First-principles data

r²SCAN predicts that Rh3Fe2Nb (Cmmm) (remark: the magnetic order is undecided) has a net spin moment of 0.90 μB per atom.

r²SCAN gives Nb3N4 (P-31m) a crystal density of 6.88 g/cm^3, a formation energy ΔE_cp relative to the most competing phases of 105 meV per atom, a cohesive energy per atom of 6.60 eV per atom and a density of states at the Fermi level of 0.37 per eV per atom.

HSE predicts that TaON (Pca21) has a formation enthalpy of -1.97 eV per atom.

r²SCAN+rVV10 predicts that MgGe2As2 (I41/amd) has a bulk modulus B_0 of 61 GPa.

r²SCAN predicts that RuCu2O5 (Cc) has a crystal density of 6.25 g/cm^3, a formation energy ΔE_cp relative to the most competing phases of 59 meV per atom and a cohesive energy per atom of 4.33 eV per atom.

r²SCAN predicts that Bi3AgRhTiCa (Pmm2) has a largest atomic magnetic moment of 0.85 μ_B and a magnitude of the spin polarisation P at the Fermi energy of 5 %.

AFQMC on cohesion (against r²SCAN) predicts that Be4KP3 (P4/mmm) has an AFQMC correction to the cohesive energy of -0.09 eV per atom.

r²SCAN predicts that Mn2MgSr2P2O2 (I4/mmm) has a largest atomic magnetic moment of 3.74 μ_B, a saturation magnetization of 0.00 T and an energy by which FM order is favored over the best competing order of -567 meV per magnetic atom.

r²SCAN+U gives FeCaO3 (P63/mmc) a stabilisation energy of spiral magnetic order with respect to the lowest-energy collinear order of 1.9 meV per magnetic atom, a twist rate of the spin spiral of 688 ° per nm, a spin-spiral wavelength λ of 5 angstrom and a deviation from collinearity of the nearest mutually rotated spins in the spin spiral of 60 °.

r²SCAN predicts that MgMnN2 (Pnma) has a calculated direct gap E_g^dir of 0.38 eV.

HSE predicts that ScBa2SbO6 (Fm-3m) has a calculated energy band gap of 5.35 eV. As measured, it has a band gap of 4.2 eV (powder, diffuse reflectance).

r²SCAN predicts that BaLaO2 (P63/mmc) has an atomic volume of 19.6 Å³ per atom.